First-principles data

B2NP (P-4m2) by DFT-LDA => lowest optical phonon at the zone centre (negative if imaginary) 408.8 cm⁻¹
Hf2 S1 Se3 (P3m1, trigonal) by PBE+D3(BJ) (remark: without LO-TO splitting) => top optical phonon 301 cm⁻¹
Hf1 N6 Zr5 (P-6m2, hexagonal) by GGA-PBE => density of states within about 0.4 eV of the Fermi level 0.275 states/eV per atom
Mg1 Se3 Zn2 (P3m1, trigonal) by MACE-MPA-0 (machine-learned potential) => volume 24.9 Å³ per atom
Mg1 O4 Zn3 (P3m1, trigonal), biaxially strained by -2.4% in the (11-20) plane by GGA-PBEsol => hole mass (harmonic mean over directions) 0.733 m_e, energy relative to the unstrained cell 7.423 meV/atom, mean in-plane stress, positive in tension -3.829 GPa
Sn3C2 (R3m) by rev-vdW-DF2 => density of states within about 0.2 eV of the Fermi level 0.197 states/eV per atom
WZ GaAs by DFT-LDA => bulk modulus 74 GPa [lab value: GaAs (zincblende, F-43m): bulk modulus 74.8 GPa]
ZrFe6Ge6 (P6/mmm), +2.4% biaxial strain in the (11-20) plane, other dimensions held by r2SCAN meta-GGA => mean distance to the nearest neighbour 2.585 Å, shortest distance from Ge to its first shell of neighbours 2.551 Å, longest distance from Ge to its first shell of neighbours 2.860 Å
Co2 H6 Sn1 Zr1 (Amm2, orthorhombic), ferromagnetic configuration by GGA-PBE => net moment 0.05 μB per atom
S3 Te1 W2 (P3m1, trigonal) by r2SCAN+rVV10 => density 8.275 g/cm³, mean distance to the nearest neighbour 2.468 Å, lattice constant a 3.258 Å, lattice constant c 12.91 Å, mean distance from the W site to its 6 nearest neighbours 2.492 Å
AlNbO4 (Pbcn), -2.4% biaxial strain in the (001) plane by r2SCAN meta-GGA => longest distance from Nb to its first shell of neighbours 2.062 Å, strain normal to the (001) plane 2.094 %
anti-NiAs-type NbN, +2.4% axial strain in the [0001] direction by GGA-PBE => density of states within about 0.2 eV of the Fermi level 0.192 states/eV per atom, mean Fermi velocity 4.254 10⁵ m/s, energy relative to the unstrained cell 10.29 meV/atom, uniaxial stress, positive in tension 12.71 GPa
CaCu5-type LaCo5 by GGA-PBEsol => density of states within about 0.2 eV of the Fermi level 1.667 states/eV per atom, spin polarisation near the Fermi level -80.07 %, largest spin moment on one atom 1.524 μB [lab value: ordered moment 1.6 μB (for Co, 293 K, time-of-flight neutron powder diffraction)]
Hf1 S1 Se1 (P3m1, trigonal), biaxially strained by -0.5% in the (0001) plane by MACE-MPA-0+D3(BJ) (machine-learned potential) (remark: without LO-TO splitting) => top optical phonon 311 cm⁻¹
Br5 Mg4 P1 (P-62m, hexagonal) by PBE0@PBE => computed band gap 3.50 eV
rock salt RbCl (Fm-3m, cubic) by r2SCAN meta-GGA => volume 36.2 Å³ per atom [lab value: volume 35.63 Å³/atom (diffraction)]
Ta1 Ti1 W2 (P4/mmm, tetragonal) by SevenNet-0 (machine-learned potential) => energy of formation -0.21 eV per atom
MnNi4B2Ge (I4/mcm) by GGA-PBE => lattice constant a 5.650 Å, lattice constant c 10.25 Å
S5 Se3 Sn4 (Cm, monoclinic), Cm ordering, 54% unlike pairs by PBE+D3(BJ) => energy of formation -0.46 eV per atom
O7 Pb3 Zr2 (I4/mmm, tetragonal), at 12 gigapascals by GGA-PBEsol => mean electron mass 0.39 electron masses
Al1 Cu1 Ni1 Ru1 (P4mm, tetragonal), -1% axial strain in the [001] direction by RPBE => computed band gap 0.00 eV
F12 Mn1 Sb2 (P-1, triclinic) by DFT-LDA => net moment 0.33 μB per atom
La1 O12 Sb5 (R-3m, rhombohedral), biaxially strained by +1.5% in the (0001) plane by HSE06@PBE => computed smallest direct gap 4.607 eV
wurtzite AlAs, in the unit cell of GaAs by GGA-PBE (remark: without LO-TO splitting) => top optical phonon 346 cm⁻¹ [lab value: unstrained AlAs (zinc blende, F-43m): highest zone-centre phonon 363 cm⁻¹ (Raman)]